Q: What does PBEsol give for SnHfO4 [P2_1/c]?
A: The energy of formation is -2.65 eV per atom.

Q: What does r2SCAN+rVV10 give for GaBaO2F [P4/mmm]?
A: The volume is 12.8 Å³ per atom.

Measurements on Ti2Sr3O7 (I4/mmm) find a = 3.902, c = 20.371 Å (powder, X-ray diffraction).
Q: What does PBE give for Ruddlesden–Popper Ti2Sr3O7?
A: The lattice constant a is 3.935 Å and the lattice constant c is 20.47 Å.

Task: estimate the PBE+D3(BJ) result for SnGeSi6O16 [C2/m] (remark: doubtful: it includes the strain energy of another functional's geometry).
Answer: energy of mixing from GeSi3O8 and SnSi3O8 in the C2/m structure 10.72 meV/atom

Q: What does r2SCAN give for Bi2Sb2SeSTe4 [Cm]?
A: The energy of formation is -0.24 eV per atom.

Task: estimate the PBEsol result for B on the C site (B(C)) in CrTi2CN2 [P-3m1] (1/4 substitution).
Answer: density of states within about 0.4 eV of the Fermi level 0.358 states/eV per atom, spin polarisation near the Fermi level 9.80 %, net spin moment of the cell 9.361 μB and largest spin moment on one atom 2.317 μB

Experimentally, Nb2O5 (phase not stated) has an electron affinity of 4.25 eV (from conduction band minimum versus vacuum).
Q: What does revPBE give for the (100) surface of R-Nb2O5 [C2/m] (6.5 Å film)?
A: The electron affinity is 3.67 eV.

Task: estimate the PBE result for the (001) BiGaRu2 surface [P2_1] (15.2 Å thick layer) (remark: doubtful: it includes the strain energy of another functional's geometry).
Answer: surface energy 0.58 J/m²